Calculated properties

## Ti4CoAlN2 (P-6m2)
PET-OMAD-S (machine-learned potential) results
V/N: 12.0 Å³ per atom

## CuGaSSe (I2_12_12_1)
SevenNet-0 (machine-learned potential) results
V/N: 20.7 Å³ per atom

## Cs3Cl2Br (Immm), -3.6% uniaxial deformation along [100]
DFT-PBEsol results
V/N: 42.4 Å³ per atom

## HgZn4S3Se2 (Cm), biaxially strained by +2% in the (0001) plane
Stillinger-Weber (force field) results
V/N: 22.5 Å³ per atom

## Na3OCl (Pm-3m)
PBE+D3 results
V/N: 18.1 Å³ per atom
measured: volume 18.18 Å³/atom (diffraction)

## TiRuIrAl (P4mm), +1% uniaxial deformation along [110]
PET-OMat-S (machine-learned potential) results
V/N: 14.3 Å³ per atom

## BaPdNiAs2 (I-4m2), biaxially strained by -0.5% in the (110) plane
MACE-MPA-0 (machine-learned potential) results
V/N: 21.5 Å³ per atom

## NbP (P-6m2)
DFT (r2SCAN) results
V/N: 16.0 Å³ per atom

## Al3P2As (Imm2)
DFT (LDA) results
V/N: 20.9 Å³ per atom

## NiAg3In8 (C2), -1% uniaxial deformation along [001]
PET-OMat-S (machine-learned potential) results
V/N: 22.1 Å³ per atom

## LiCdAsO4 (I-4)
PET-OMat-S (machine-learned potential) results
V/N: 15.1 Å³ per atom

## In3AlP2As2 (R3m), +1.5% uniaxial deformation along [1-100]
DFT-PBE results
V/N: 26.6 Å³ per atom

## Y2HfTiO7 (Cm)
DFT-PBEsol results
V/N: 15.2 Å³ per atom

## ordered InP0.5As0.5 (F-43m)
DFT (r2SCAN) results
V/N: 27.1 Å³ per atom

## Ga4Al3PAs6 (R3m)
GFN1-xTB (tight binding) results
V/N: 22.8 Å³ per atom

## kagome LuMn6Sn6 (P6/mmm), spins ferromagnetic
DFT-PBE results
V/N: 17.6 Å³ per atom